Simulation summary

Calculations on FeLiBr2I2 (space group #5) ((001)-plane biaxial strain: +1.5%, cell clamped out of plane) with HSE06 yield a computed band gap of 2.66 eV. Experimentally, unstrained Zn4RbAs3 (P4/mmm) has a band gap of 0.58 eV (polycrystal, Arrhenius fit of intrinsic resistivity above 595 K). With HSE06, we obtain for Zn4RbAs3 (space group #123) (+1% biaxial strain parallel to (001)) a computed band gap of 0.45 eV. Calculations on GaAuS2 (space group #84) (with the lattice vectors of AuAlS2) with mBJ yield a computed band gap of 3.78 eV. With HSE06+D3(BJ), we obtain for In4Sb2Se9 (space group #8) a computed band gap of 0.49 eV. Calculations on LiH3N3C3S3Cl (space group R3m) with PBEsol0 yield a computed band gap of 3.39 eV. With TM, we obtain for Nb2MoAl12 (space group Cm) (+1% uniaxial strain along [010]) a computed band gap of 0.00 eV. Calculations on Al4NP2As (space group Pmm2) with HSE06 (remark: doubtful) yield a computed band gap of 0.33 eV. Calculations on C14H4S12 (space group #2) ((001)-plane biaxial strain: -3%, cell clamped out of plane) with DD-r²SCANH yield a computed band gap of 2.42 eV.